Simulation summary

When triclinic C₁₄H₁₂N₂O₄ (space group P1̄) (biaxially strained by +1.6% in the (001) plane) is calculated with r2SCAN+rVV10, the mean atomic volume is 9 A^3/atom. Measurements on unstrained C14H12N2O4 (P-1) find a volume of 9.71 Å³/atom (173 K, diffraction).
When tetragonal HfZrTi₂Pd₄Cu₄Zn₄ (space group I4̄2m) is calculated with r2SCAN, the mean atomic volume is 15 A^3/atom.
We ran r2SCAN on orthorhombic MnPd₃Cu₄ (space group Immm) and found that its mean atomic volume is 13 A^3/atom.
We ran PET-OMat-S (machine-learned potential) on HfNb4N5 (space group C2/m) and found that its mean atomic volume is 11 A^3/atom.
When Ba4Au2O (space group P21/m) is calculated with MACE-MPA-0 (machine-learned potential), the mean atomic volume is 39 A^3/atom.
We ran PBEsol on cubic Na₃CaYTe₄ (space group P4̄3m) and found that its mean atomic volume is 37 A^3/atom.
When MgBeZn4S6 (space group Cm) (-1% uniaxial strain along [100]) is calculated with r2SCAN, the mean atomic volume is 19 A^3/atom.
We ran LDA on tetragonal SrAu₂Ga₂ (space group P4/nmm) (P = 2 GPa) and found that its mean atomic volume is 20 A^3/atom.
When Zr2MnIr2CuAl2 (space group Fmm2) (+0.75% biaxial strain in the (100) plane) is calculated with MACE-MPA-0 (machine-learned potential), the mean atomic volume is 16 A^3/atom.
We ran EAM (force field) on orthorhombic Fe₄PtPdNi₂ (space group Cmmm) and found that its mean atomic volume is 12 A^3/atom.
We ran r2SCAN on ZnBr2 (space group I-42d) and found that its mean atomic volume is 30 A^3/atom. As measured, ZnBr2 (I41/acd) has a volume of 29.42 Å³/atom (diffraction).
When hexagonal La₁₂PdAuIn₄ (space group P6̄2m) is calculated with BEEF-vdW, the mean atomic volume is 33 A^3/atom.